First-principles data

With DFT-r2SCAN, we obtain for triclinic CdCa4 (P-1) a cell length a of 3.847 Å, a b of 7.199 Å, a cell parameter along the c axis of 7.201 Å, a crystallographic density D_x of 2.443 g/cm^3, an average nearest-neighbor distance ⟨d_NN⟩ of 3.304 Å and a Ca–neighbour distance averaged over the 2 closest atoms of 3.306 Å.
With DFT-r2SCAN, we obtain for WCr5 (Cmmm) (remark: doubtful) a cell length a of 4.209 Å, a b of 12.66 Å, a cell parameter along the c axis of 2.984 Å, a crystallographic density D_x of 9.270 g/cm^3, an average nearest-neighbor distance ⟨d_NN⟩ of 2.563 Å and a W–neighbour distance averaged over the 8 closest atoms of 2.586 Å.
With DFT-r2SCAN, we obtain for trigonal Cd2KRbP2 (P-3m1) a cell length a of 4.409 Å, a cell parameter along the c axis of 10.30 Å, a crystallographic density D_x of 3.937 g/cm^3 and an average nearest-neighbor distance ⟨d_NN⟩ of 2.903 Å.
Calculations on rhombohedral AlScN2 (R-3m) ((0001) plane strained biaxially by +3%) with DFT-r2SCAN yield a cell length a of 3.123 Å, a cell parameter along the c axis of 29.41 Å, a crystallographic density D_x of 4.009 g/cm^3, an average nearest-neighbor distance ⟨d_NN⟩ of 2.165 Å, a shortest bond length from Al to its first coordination sphere of 2.121 Å and a first-shell Al bond distance (max.) of 2.140 Å.
Experiment gives ZrSi2 (Cmcm) a = 3.706, b = 14.735, c = 3.672 Å (diffraction, on the paper's own axes). Experiment gives unstrained ZrSi2 (orthorhombic, Cmcm) a density of 4880 kg/m³. Calculations on C49 ZrSi2 (uniaxial strain ε = -3% along [100]) with DFT-r2SCAN yield a cell length a of 3.578 Å, a b of 15.02 Å, a cell parameter along the c axis of 3.691 Å, a crystallographic density D_x of 4.936 g/cm^3, an average nearest-neighbor distance ⟨d_NN⟩ of 2.553 Å and a shortest bond length from Si to its first coordination sphere of 2.385 Å.
With DFT-r2SCAN, we obtain for TaNbGeSi3 (P4mm) a cell length a of 3.295 Å, a cell parameter along the c axis of 8.272 Å, a crystallographic density D_x of 7.962 g/cm^3, an average nearest-neighbor distance ⟨d_NN⟩ of 2.696 Å and a Nb–neighbour distance averaged over the 10 closest atoms of 2.734 Å.
With DFT-r2SCAN, we obtain for rhombohedral Al4PAs2Sb (R3m) (uniaxial strain ε = +2% along [0001]) a cell length a of 4.048 Å, a cell parameter along the c axis of 40.74 Å, a crystallographic density D_x of 3.537 g/cm^3, an average nearest-neighbor distance ⟨d_NN⟩ of 2.470 Å, a shortest bond length from P to its first coordination sphere of 2.400 Å and a first-shell P bond distance (max.) of 2.452 Å.
With DFT-r2SCAN, we obtain for tetragonal AlGa2ZnBa (I-4m2) (uniaxial strain ε = -2% along [001]) a cell length a of 4.479 Å, a cell parameter along the c axis of 10.92 Å, a crystallographic density D_x of 5.593 g/cm^3, an average nearest-neighbor distance ⟨d_NN⟩ of 2.796 Å, a shortest bond length from Al to its first coordination sphere of 2.651 Å and a first-shell Al bond distance (max.) of 2.651 Å.